First-principles data

| compound | symmetry | case | method | result | expt. |
|---|---|---|---|---|---|
| PbO | P4/nmm | - | HSE06@PBE | calculated minimum vertical band gap 3.256 eV | smallest direct gap 2.84 eV (300 K, optical absorption) |
| Hf2W2C3 | R-3m | P substituting for C (next to 3 Hf and 3 W), 1 in 12 | GGA-PBE | density of states within about 0.4 eV of the Fermi energy 0.483 states/eV per atom | - |